First-principles data

1. Mg$_{2}$Ba$_{2}$As$_{2}$O (No. 194), on the lattice of Ba2Mg2Sb2O: N12-SX computed minimum direct energy gap 1.480 eV
2. GaPOS$_{3}$ (No. 1), +1.2% uniaxial strain along [001]: r2SCAN longest center-to-vertex distance in the S coordination polyhedron 2.287 Å, average transverse strain -0.205 %
3. RuLaBa$_{2}$O$_{6}$ (No. 148): PBEsol (remark: not the ground state) frequency of the lowest Γ-point optical mode (negative values denote imaginary frequencies) 41.61 cm^-1
4. Li2RaPbSe4 (I-42m): PBEsol (remark: without LO-TO splitting) highest optical phonon frequency at Γ 294 cm^-1
5. Al$_{3}$CuTa$_{4}$ (No. 156): r2SCAN+SOC volume 16.6 Å³/atom
6. Co$_{2}$IrLa (No. 12): SevenNet-0 (machine-learned potential) G$_{VRH}$ 24.88 GPa, Young's modulus (Voigt–Reuss–Hill average) 69.27 GPa, single-crystal elastic constant C11 190.7 GPa, single-crystal elastic constant C12 125.8 GPa, single-crystal elastic constant C13 60.90 GPa, single-crystal elastic constant C33 131.5 GPa
7. Fe$_{2}$SrPAs (No. 107): PBEsol frequency of the lowest Γ-point optical mode (negative values denote imaginary frequencies) 124.1 cm^-1
8. RuLaGe (No. 129): PBEsol D(E) averaged from about 0.2 eV below to about 0.2 eV above E$_{F}$ 0.774 states/eV per atom, direction-averaged ω$_{p}$ 3.320 eV, ω$_{p}$ (basal plane) 3.129 eV, intraband plasma frequency ω$_{p}$ (E ∥ c) 3.673 eV, mean ρ$_{0}$ × λ over crystal directions 15.28 10⁻¹⁶ Ω m², resistivity–mean free path product in the basal plane 17.10 10⁻¹⁶ Ω m²
9. ordered In$_{0.75}$Ga$_{0.25}$Se$_{0.75}$S$_{0.25}$ (No. 8): rVV10 ΔE$_{f}$ -0.52 eV/atom
10. ordered In$_{2}$Sb$_{0.5}$P$_{0.5}$Bi (No. 82): PBEsol volume 33.5 Å³/atom
11. Na2HfTeO6 (R-3): TPSS (remark: doubtful: it includes the strain energy of another functional's geometry) ΔE$_{f}$ -2.11 eV/atom
12. ordered Rb$_{0.5}$Na$_{0.5}$Mg$_{0.25}$Zn$_{0.75}$As (No. 42): r2SCAN (remark: without LO-TO splitting) highest optical phonon frequency at Γ 304 cm^-1
13. WYMgCaO$_{6}$ (No. 8): r2SCAN ΔE$_{f}$ -2.89 eV/atom
14. PtRh$_{3}$ (No. 139): PBEsol ΔE$_{f}$ -0.02 eV/atom
15. In$_{2}$Au$_{3}$Sc$_{2}$ (No. 166): LDA (remark: doubtful: it includes the strain energy of another functional's geometry) ΔE$_{f}$ -0.58 eV/atom
16. Pt2AuCu2 (C2/m): PET-OMat-S (machine-learned potential) volume 14.7 Å³/atom
17. w-BN (No. 186), -2.4% uniaxial strain along [1-100]: PBEsol volume 5.8 Å³/atom [expt.: unstrained BN (F-43m): volume 5.91 Å³/atom (diffraction)]
18. ordered Ga$_{0.5}$Al$_{1.5}$PBi (No. 160), -0.75% biaxial strain in the (0001) plane: SG4 frequency of the lowest Γ-point optical mode (negative values denote imaginary frequencies) 22.57 cm^-1
19. Mg2SnO4 (Pbam): PBEsol ΔE$_{f}$ -2.31 eV/atom
20. MoZnO$_{4}$ (No. 13): PBEsol (remark: without LO-TO splitting) highest optical phonon frequency at Γ 859 cm^-1 [expt.: highest zone-centre phonon 878 cm⁻¹ (powder, FT-Raman)]
21. SnPt$_{7}$ (No. 225): HSE12s computed band gap 0.00 eV
22. MgBa$_{2}$SeO$_{6}$ (No. 225): DD-RSH-CAM computed band gap 4.18 eV
23. SnC$_{5}$Si$_{2}$ (No. 38): MACE-MPA-0 (machine-learned potential) (remark: without LO-TO splitting) highest optical phonon frequency at Γ 926 cm^-1
24. RhClI2 (C2/m): r2SCAN+D3(BJ)-ATM electron band mass 1.13 m_e
25. ordered HfTa$_{0.5}$Nb$_{0.5}$S$_{2}$Se$_{2}$ (No. 12): r2SCAN+rVV10 D(E) averaged from about 0.4 eV below to about 0.4 eV above E$_{F}$ 0.402 states/eV per atom
26. Au$_{3}$PdPt$_{2}$ (No. 164): PET-OMAD-S (machine-learned potential) bulk modulus B$_{0}$ 207 GPa
27. AlNiGe (No. 216): RPA@r2SCAN ΔE$_{f}$ -0.39 eV/atom
28. AlGa$_{3}$PN$_{3}$ (No. 6): PBEsol bulk modulus B$_{0}$ 149 GPa
29. ordered Hf$_{0.5}$Zr$_{0.5}$Mn$_{2}$ (No. 216), +1% uniaxial strain along [110], other dimensions held: PBEsol+DMFT largest long-lived d-shell local moment in the paramagnetic state 0.861 μ_B, largest instantaneous d-shell moment m$_{inst}$ 2.206 μ_B, m*/m$_{band}$ 1.886
30. CaO2 (Cmcm): r2SCAN volume 14.0 Å³/atom
31. Ga$_{2}$CuLiSe$_{4}$ (No. 82), -0.75% uniaxial strain along [110]: HISS computed minimum direct energy gap 2.586 eV
32. ZnBeGe$_{2}$Sb$_{4}$ (No. 82): HSE06 computed minimum direct energy gap 0.936 eV, directionally averaged hole effective mass (harmonic mean) 0.124 m_e